First-principles data

According to GGA-PBE, Si2CGe (R3m) (ε = +1.5% along [11-20], all other strain components zero) has a nearest-neighbor distance averaged over all atoms of 2.047 Å, a minimum first-shell distance around C of 1.919 Å and a maximum first-shell C–neighbour separation r_max of 2.085 Å. At the LDA level, Al3PAs2 (P3m1) (remark: doubtful: it includes the strain energy of another functional's geometry) shows an E_form of -0.50 eV/atom. At the GGA-PBEsol level, CsCl-type LuAu (remark: without LO-TO splitting) shows a highest phonon wavenumber at q = 0 (without LO–TO splitting) of 87 cm-1. According to PET-OMat-S (machine-learned potential), WMoN2 (P3m1) (P3m1 order with 12% unlike pairs) has a V/N of 10.2 Å3/atom. At the LDA level, Pt3S2Se4 (Cm) (-1% [001] uniaxial strain) shows a unit-cell parameter a of 11.34 Å, a b-axis length of 3.693 Å, a unit-cell edge length c of 7.822 Å, a ρ of 9.788 g/cm3, a nearest-neighbor distance averaged over all atoms of 2.435 Å and a minimum first-shell distance around S of 2.390 Å. At the GGA-PBE level, MgZnO2 (R3m) shows a calculated minimum direct energy gap of 1.657 eV. As measured, MgZnO2 (alloy, P63mc) has a band gap of 4.5 eV (film). According to GGA-PBE, a sheet of CdHgBr4 (+1.6% uniaxial strain in its plane, at right angles to a shortest lattice vector) (remark: doubtful) has a harmonic mean of the directional hole effective masses of 1.042 mₑ. According to GGA-PBEsol, Ta2LiCsO6 (Fm-3m) has a bulk elastic modulus of 201 GPa.